Calculated properties

[HSE06@PBE] β-Ge₃N₄, (0001) surface, film thickness 4.7 Å: valence band maximum below the vacuum level = 6.93 eV
[GGA-PBE] AlInCu₂O₄ (R3̄m, no. 166), (112̄0) surface, film thickness 7.7 Å: electron affinity χ = 4.18 eV
[PET-OMat-S (machine-learned potential)] HgPd₂Te₃ (P3̄m1, no. 164): G_Hill = 16.02 GPa, Hill-averaged Young's modulus = 43.16 GPa, elastic stiffness constant C11 = 82.49 GPa, elastic stiffness constant C12 = 41.43 GPa, elastic stiffness constant C13 = 35.41 GPa, elastic stiffness constant C33 = 51.00 GPa
[GGA-PBE] Ge₂SSe (P2₁/m, no. 11): computed Eg (direct) = 1.058 eV; vs experimental value: Ge2SSe (alloy, Pnma): smallest direct gap 1.38 eV (polarised absorption and photoreflectance)
[r²SCAN] PtLu₂Li (Fm3̄m, no. 225), (110) surface, film thickness 7.2 Å: density of states within about 0.2 eV of the Fermi energy = 0.880 states/eV per atom
[PET-OMat-S (machine-learned potential)] bismuthinite (Bi₂S₃): formation enthalpy = -0.35 eV per atom; vs experimental value: formation enthalpy -143.1 kJ/mol (orthorhombic, 298 K)
[PET-OMat-S (machine-learned potential)] ZnSiSb₂ (P3m1, no. 156): volume = 28.7 Å³ per atom
[SCAN] Ru2RhAl3 (P-3m1) (remark: doubtful: it includes the strain energy of another functional's geometry): ΔE_mix vs. Pm3̄m RuAl and Pm3̄m RhAl = -40.71 meV/atom
[r²SCAN] chalcopyrite AgInSe2 (I-42d), (110) surface, 6.4 Å film: computed band gap Eg = 1.75 eV; vs experimental value: bulk AgInSe2 (I-42d): band gap 1.18 eV
[PET-OMat-S (machine-learned potential)] α-Si₃N₄: volume = 10.7 Å³ per atom; vs experimental value: volume 10.49 Å³/atom (diffraction)
[rev-vdW-DF2] PbBrI (P3m1, no. 156), 2D form, 2 monolayers: cleavage energy Ecl = 0.19 J m-2
[PET-OMAD-S (machine-learned potential)] zinc blende BiGa, (110) surface, film thickness 9.0 Å: surface formation energy = 0.35 J m-2
[rev-vdW-DF2] BiSnSbTe₄ (R3m, no. 160), Ge on the Bi site (GeBi), on 1 of 4 sublattice sites: computed widest band gap in the vicinity of the Fermi level = 0.205 eV, computed occupied-unoccupied gap = 0.000 eV
[PET-OMat-S (machine-learned potential)] CdMnTe2 (P-3m1): volume = 26.8 Å³ per atom
[rev-vdW-DF2] TaMo3S8 (Pmm2): density of states within about 0.4 eV of the Fermi energy = 0.228 states/eV per atom
[GGA-PBE] Al₄GaP₄As (Cm, no. 8), (010) surface, film thickness 5.9 Å: valence band maximum below the vacuum level = 5.51 eV
[GGA-PBEsol] Si-XII, neutral Si vacancy (VSi) (site 2 of 2), 32-atom simulation cell, with respect to the elemental phases: ΔEf = 2.42 eV
[r2SCAN+D3(BJ)] K4SbP2 (Cmcm): density of states within about 0.4 eV of the Fermi energy = 0.240 states/eV per atom
[rev-vdW-DF2] SnTe (R3̄m, no. 166), 2D form, 2 monolayers: computed Eg (direct) = 0.318 eV; vs experimental value: SnTe (ferroelectric distorted rock salt, 1 unit cell thick, Fm-3m): band gap 1.5 eV (few layers, film, 0.63 nm, (001) face, 4.7 K, scanning tunneling spectroscopy)
[SevenNet-l3i5 (machine-learned potential)] Mo₄S₃Se₂Te₃ (Cm, no. 8) (remark: doubtful: it includes the strain energy of another functional's geometry): formation enthalpy = -0.55 eV per atom
[HSE06@PBE] HfPtS4 (P2/m), sheet, 1 layer (remark: doubtful: the cell's symmetry or starting geometry may have kept it from a lower structure): electron affinity χ = 4.92 eV
[HSE] H₄MnO₂Br₂ (C2/m, no. 12): magnetic moment per atom = 0.56 μB per atom
[HSE06@PBE] hexagonal CdTe, (101̄0) surface, film thickness 15.9 Å: valence band maximum below the vacuum level = 5.65 eV; vs experimental value: CdTe (F-43m): ionisation energy 5.7 eV
[r²SCAN] TiZrN₂ (P6̄m2, no. 187): density of states within about 0.2 eV of the Fermi energy = 0.283 states/eV per atom
[LDA (VWN)] TiHfO₄ (Pmma, no. 51), N on the O site (NO) (next to 3 Hf), dopant: N, 12.5%: net spin magnetic moment per cell = 1 μB, largest local magnetic moment (spin contribution) = 0.540 μB
[PET-MAD-S 1.6 (machine-learned potential)] Tl2ClBr (R-3m): volume = 35.2 Å³ per atom
[PBE+D3(BJ)] Mo₂W₂S₇Se (Pm, no. 6), neutral S on the Mo site (SMo) (next to 6 S), 24-atom simulation cell, with respect to the elemental phases: ΔEf = 5.81 eV
[rSCAN] SnMoS2Se2 (P3m1), neutral Mo vacancy (site 2 of 2), 36-atom cell, from the pure elements (remark: doubtful: it includes the strain energy of another functional's geometry): ΔEf = 4.77 eV
[LDA] MgZnO2 (R-3m), (11-20) surface, 7.6 Å film: computed Eg (direct) = 0.693 eV; vs experimental value: MgZnO2 (alloy, P63mc): band gap 4.5 eV (film)
[vdW-DF-cx] Ge₃Si₃N₈ (R3, no. 146), neutral vacant Ge site (VGe), 28-atom supercell: net spin magnetic moment per cell = 3.999 μB, largest local magnetic moment (spin contribution) = 0.505 μB
[WC] Cr (Im-3m), (111) surface, 6.5 Å film: density of states within about 0.2 eV of the Fermi energy = 1.313 states/eV per atom
[LDA] CdS (P63/mmc), (10-10) surface, 9.9 Å film (remark: doubtful: it includes the strain energy of another functional's geometry): surface formation energy = 0.68 J m-2